Simulation summary

1. rutile SnO2, (001) plane strained biaxially by +2%: PBE0@PBE calculated E_g 3.34 eV; vs measured: unstrained SnO2 (P42/mnm): band gap 3.6 eV (bulk)
2. Pd3Li2SO8 (R-3m): SevenNet-l3i5 (machine-learned potential) softest optical mode frequency at q = 0 (negative if unstable) -203.4 cm-1
3. ordered NaBr0.75Cl0.25 (Pm-3m), under an applied pressure of 1.5 GPa: GGA-PBEsol cell volume per atom 23.7 Å³ per atom
4. ZnSn2CuO4 (P4mm): PBE+D3 DOS within ~0.2 eV of E_F 0.218 states/eV per atom
5. HfSiC2 (R3m), -2% biaxial strain in the (0001) plane: GLLB-SC calculated E_g 2.25 eV
6. GaIn5As6 (Cm): GGA-PBE cell volume per atom 28.6 Å³ per atom
7. HfCo2 (Fd-3m), on the lattice of TiCo2: GGA-PBE calculated E_g 0.00 eV
8. Mn2CsP2 (I4/mmm), (001) plane strained biaxially by +0.8%: GGA-PBEsol unit cell dimension a 3.787 Å, c lattice constant 14.40 Å, ρ 4.902 g cm⁻³, nearest-neighbor distance averaged over all atoms 2.519 Å, min. Mn–1NN distance 2.253 Å, longest center-to-vertex distance in the Mn coordination polyhedron 2.253 Å; vs measured: unstrained Mn2CsP2 (I4/mmm): a = 4.095, c = 14.204 Å (298 K, X-ray powder diffraction)
9. OsCa2O4 (Cmce): rSCAN DOS within ~0.4 eV of E_F 0.242 states/eV per atom, electron spin polarization in an energy window around E_F -54.09 %, maximum spin magnetic moment on a single atom 1.511 μB
10. InGaN2 (P3m1): PET-OMAD-S+D3(BJ) (machine-learned potential) (remark: without LO-TO splitting) highest Γ-point phonon frequency 658 cm-1
11. InGa4P5 (I-4): r²SCAN hole conductivity effective mass (directional harmonic mean) 0.216 m0
12. InB7N4P4 (Pmm2): PET-MAD-S 1.6+D3(BJ) (machine-learned potential) softest optical mode frequency at q = 0 (negative if unstable) -46.83 cm-1